SOGGA predicts that Lu$_2$Sr$_2$O$_5$ (P4/mmm) has an electron effective mass m* of 0.35 mₑ. hybrid DFT (HSE06) predicts that Pd$_5$MnMg$_4$ (P4/mmm) (remark: not the ground state; doubtful) has a mean density of states in a window of roughly ±0.2 eV centred on E$_F$ of 0.280 states/eV per atom. MVS predicts that Pd4Cu (I4/m) has a mean density of states in a window of roughly ±0.2 eV centred on E$_F$ of 1.627 states/eV per atom. hybrid DFT (HSE06) gives AuFeSb$_4$ (P2/m) a computed bandgap of 0.00 eV. hybrid DFT (HSE06) predicts that L12 Cu$_3$Pt (+1.5% uniaxial strain along [110]) has a mean density of states in a window of roughly ±0.2 eV centred on E$_F$ of 0.253 states/eV per atom, a total energy per atom referenced to zero strain of 1.508 meV atom⁻¹ and an axial stress under uniaxial loading (tensile positive) of 2.356 GPa. r²SCAN-L predicts that Sc5Ag4Zn (P4/mmm) has a computed bandgap of 0.00 eV. MS2 predicts that CaCu4P2 (R-3m) (remark: doubtful: it includes the strain energy of another functional's geometry) has a formation energy per atom of -0.37 eV atom⁻¹. hybrid DFT (HSE06) gives CuTa$_3$ (Cmmm) (at 8 GPa) a mean density of states in a window of roughly ±0.2 eV centred on E$_F$ of 0.642 states/eV per atom and an average Fermi velocity of 4.924 10⁵ m/s. DFT (r2SCAN) gives IrCa$_2$O$_4$ (P4/mmm) (remark: doubtful: a missing or small moment may come from starting with too little spin, or none) a volume per atom of 13.6 Å3/atom. Measurements on IrCa2O4 (P-62m) find a volume of 11.70 Å³/atom (diffraction). DFT (r2SCAN) gives PdLa$_2$As$_2$ (P6$_3$/mmc) (+3% biaxial strain in the (0001) plane, other dimensions held) a mean distance to the closest neighbouring atom of 2.950 angstrom, a smallest first-neighbour distance of lanthanum of 3.173 angstrom and a longest La bond length in the first coordination shell of 3.288 angstrom. PET-OMAD-S (machine-learned potential) predicts that Zn$_2$BaAs$_2$ (P$\bar{3}$m1) (-1% biaxial strain in the (0001) plane) has a volume per atom of 23.2 Å3/atom. As measured, unstrained Zn2BaAs2 (Pnma) has a volume of 23.19 Å³/atom (diffraction). DFT (r2SCAN) predicts that molybdenum digermanide (P6$_2$22) (-0.75% biaxial strain in the (0001) plane) has a total energy per atom referenced to zero strain of 1.681 meV atom⁻¹ and a direction-averaged in-plane stress σ$_{ip}$ (positive for tension) of -2.445 GPa.